Computed values

Within PBE+U, LiAgSbNi3O8 (space group R3m) is found to have a N(E) within ~0.4 eV of EF of 0.332 states/eV per atom, a spin polarization near EF of 89.65 % and a maximum local spin moment of 1.478 Bohr magnetons. Within r2SCAN meta-GGA, ZrMo3Te8 (space group Pm) is found to have a N(E) within ~0.4 eV of EF of 0.476 states/eV per atom. Within r2SCAN meta-GGA, NbHfCN (space group P21/m) is found to have a N(E) within ~0.4 eV of EF of 0.318 states/eV per atom and an energy relative to the R3m ordering of -8.625 meV/atom. Within optB88-vdW, W2Zr3Si3 (space group P63/mcm) is found to have a N(E) within ~0.4 eV of EF of 0.544 states/eV per atom. Within LAK, ordered Zr0.25Ti0.75Si2 (space group Amm2) (-0.8% [010] uniaxial strain) is found to have a N(E) within ~0.4 eV of EF of 0.251 states/eV per atom. Within DFT-LDA, SnRuSr2O6 (space group P4/mbm) is found to have a N(E) within ~0.4 eV of EF of 0.372 states/eV per atom, a spin polarization near EF of -2.01 % and a maximum local spin moment of 0.543 Bohr magnetons. Within DFT-LDA, Co2Li9Ca (space group P6/mmm) is found to have a N(E) within ~0.4 eV of EF of 0.813 states/eV per atom, a spin polarization near EF of -38.57 % and a maximum local spin moment of 1.135 Bohr magnetons. Within PBE+D3(BJ), W2MoReS8 (space group P-6m2) (+1.5% shear strain between [1-100] and [0001]) is found to have a N(E) within ~0.4 eV of EF of 0.256 states/eV per atom, a spin polarization near EF of 13.05 %, a maximum local spin moment of 0.235 Bohr magnetons, an energy relative to the unstrained structure of 0.274 meV/atom and a shear component of the stress tensor of 0.341 GPa. Within rVV10, ordered Sn1.5Ge0.5C (space group P3m1) (4 GPa) is found to have a N(E) within ~0.4 eV of EF of 0.209 states/eV per atom. Within DFT (PBE), Ni3La7 (space group P63mc) is found to have a N(E) within ~0.4 eV of EF of 1.181 states/eV per atom. Within r2SCAN+D3(BJ), W4S3Te5 (space group Pm) is found to have a N(E) within ~0.4 eV of EF of 0.229 states/eV per atom. Within DFT (PBE), V3TaO8 (space group Cmmm) (+0.8% (100) biaxial strain) (remark: doubtful: the average over energy may be far from the value at the Fermi level itself, and can even change the other way) is found to have a N(E) within ~0.4 eV of EF of 0.427 states/eV per atom and a spin polarization near EF of 98.08 %. VWTaTiC2 (space group Pm) (+2.25% uniaxial deformation along [100], cell otherwise fixed) was studied in r2SCAN meta-GGA, where its N(E) within ~0.4 eV of EF equals 0.416 states/eV per atom, its energy relative to the unstrained structure equals 8.871 meV/atom and its σ_uniaxial (tensile > 0) equals 10.08 GPa. ordered Hf0.125Zr0.5Ti0.375Si (space group Pm) (-1.5% (001) biaxial strain) was studied in DFT (PBE), where its N(E) within ~0.4 eV of EF equals 0.351 states/eV per atom, its energy relative to the unstrained structure equals 7.629 meV/atom and its mean in-plane stress σ∥ (positive = tensile) equals -4.952 GPa. ordered Sn0.25Si1.75GeC (space group P3m1) (10 GPa) was studied in optB88-vdW (remark: doubtful: the cells may differ in a second way, such as a distortion that only some of them made, so their differences needn't come from the stated change), where its N(E) within ~0.4 eV of EF equals 0.281 states/eV per atom. Within DFT (PBE), güggenite (Cu2MgO3) (+3% (001) biaxial strain) is found to have a N(E) within ~0.4 eV of EF of 0.374 states/eV per atom. Mo2WNbGe8 (space group Pmmm) (+2% [100] uniaxial strain) was studied in DFT (PBE), where its N(E) within ~0.4 eV of EF equals 0.314 states/eV per atom, its energy relative to the unstrained structure equals 3.871 meV/atom and its σ_uniaxial (tensile > 0) equals 3.995 GPa. Within SCAN, Si5C7 (space group Amm2) (0.5 GPa) is found to have a N(E) within ~0.4 eV of EF of 0.226 states/eV per atom. Pd2MnSb (space group P4/mmm) (opposite spins on successive (100) layers) was studied in DFT (PBE), where its N(E) within ~0.4 eV of EF equals 0.596 states/eV per atom, its maximum local spin moment equals 3.978 Bohr magnetons and its energy relative to the FM-initialized state equals -47.67 meV per Mn atom. In experiments on Pd2MnSb (Fm-3m), the ordered moment is 4.4 μB (for Mn, magnetic and neutron diffraction study). Within DFT (PBEsol), Nb3VO8 (space group C222) is found to have a N(E) within ~0.4 eV of EF of 0.308 states/eV per atom, a spin polarization near EF of -12.59 % and a maximum local spin moment of 0.752 Bohr magnetons. Hf3Na2Cl8 (space group R-3m) was studied in DFT (PBEsol), where its N(E) within ~0.4 eV of EF equals 0.324 states/eV per atom. ordered WGe0.5Si1.5 (space group C2/m) (+1% [100] uniaxial strain) was studied in RPBE, where its N(E) within ~0.4 eV of EF equals 0.167 states/eV per atom. ordered CoGe0.25Si0.75 (space group P21) (+1.5% uniaxial deformation along [001], cell otherwise fixed) was studied in DFT-LDA (remark: doubtful), where its N(E) within ~0.4 eV of EF equals 0.384 states/eV per atom. Within LAK, ordered W0.75Mo0.25TiSi2 (space group Pm) (+0.8% (010) biaxial strain) is found to have a N(E) within ~0.4 eV of EF of 0.575 states/eV per atom.